Simulation summary

## orthorhombic Ti₄Pd₃Pt (space group Fmm2, #42)
MACE-MPA-0 (machine-learned potential) results
ΔHf: -0.65 eV per atom

## RbKZnSe (space group F-43m)
PBEsol results
ΔHf: -0.48 eV per atom

## hexagonal CoAl₆Ge₂ (space group P6̄2m, #189), P6̄2m atomic arrangement with 42% mixed pairs
HSE06 results
remark: doubtful: it includes the strain energy of another functional's geometry
ΔHf: 0.04 eV per atom

## rhombohedral VSiO₂ (space group R3̄m, #166)
HSE06 results
ΔHf: -1.66 eV per atom

## rhombohedral In₂Al₃NP₄ (space group R3m, #160)
r²SCAN+D3(BJ) results
remark: doubtful: it includes the strain energy of another functional's geometry
ΔHf: -0.47 eV per atom

## tetragonal PdAgGa₂ (space group P4/mmm, #123)
HSE06 results
ΔHf: -0.34 eV per atom

## ZrTaReMoS8 (space group Pmm2)
r²SCAN results
remark: doubtful: it includes the strain energy of another functional's geometry
ΔHf: -1.09 eV per atom

## PuPt2 (space group Fd-3m)
rMS-RPBEl results
ΔHf: -0.97 eV per atom
measured: formation enthalpy -190 kJ/mol (298 K, Knudsen effusion mass spectrometry)

## rhombohedral BaZrN₂ (space group R3̄m, #166)
HSE06 results
ΔHf: -1.18 eV per atom

## cubic Cu₃AsSe₄ (space group P4̄3m, #215)
HSE06 results
remark: doubtful: it includes the strain energy of another functional's geometry
ΔHf: -0.21 eV per atom
measured: Cu3AsSe4 (I-42m): formation enthalpy -146.3 kJ/mol (powder, 298 K, EMF)

## Mg2Al2Te5 (space group P-3m1)
rev-vdW-DF2 results
ΔHf: -0.62 eV per atom

## tetragonal Ti₅MoRu₄ (space group P4/mmm, #123)
AM05 results
remark: doubtful: it includes the strain energy of another functional's geometry
ΔHf: -0.59 eV per atom

## tetragonal HfTiO₄ (space group P4/nmm, #129)
PBEsol results
ΔHf: -3.24 eV per atom
measured: HfTiO4 (orthorhombic alpha-PbO2 type, disordered, Pbcn): formation enthalpy -2034 kJ/mol (powder, 298 K, oxide-melt solution calorimetry with tabulated oxide enthalpies)

## monoclinic Ga₄N₂PAs (space group Cm, #8)
MS-B86bl results
remark: doubtful: it includes the strain energy of another functional's geometry
ΔHf: -0.05 eV per atom

## monoclinic Mg₂HgZnS₄ (space group Cm, #8)
r²SCAN results
ΔHf: -1.11 eV per atom

## tetragonal Ti₂Zr₂O (space group P4/mmm, #123)
SCAN results
remark: doubtful: it includes the strain energy of another functional's geometry
ΔHf: -1.21 eV per atom

## orthorhombic Cu₂ZnGeTe₄ (space group Ama2, #40)
MACE-MPA-0 (machine-learned potential) results
ΔHf: -0.21 eV per atom

## trigonal Fe₂In₃ (space group P3̄m1, #164)
MACE-MPA-0 (machine-learned potential) results
ΔHf: 0.18 eV per atom

## orthorhombic BaAg₂ZnSb (space group Imm2, #44)
PBEsol results
ΔHf: -0.34 eV per atom

## tetragonal Ba₂SnBi₅ (space group I4mm, #107)
GAM results
remark: doubtful: it includes the strain energy of another functional's geometry
ΔHf: -0.31 eV per atom

## tetragonal ZrGaCd₂ (space group I4/mmm, #139)
r²SCAN results
ΔHf: -0.16 eV per atom

## monoclinic SrCaPtCuAl₄ (space group C2, #5), chemically ordered, C2
HSE06 results
remark: doubtful: it includes the strain energy of another functional's geometry
ΔHf: -0.60 eV per atom

## Ba2ZnGa (space group Imm2)
PET-OMat-S (machine-learned potential) results
ΔHf: -0.23 eV per atom

## orthorhombic Cu₄Sc₄Se₇S (space group Imm2, #44)
PET-MAD-S 1.6 (machine-learned potential) results
ΔHf: -1.17 eV per atom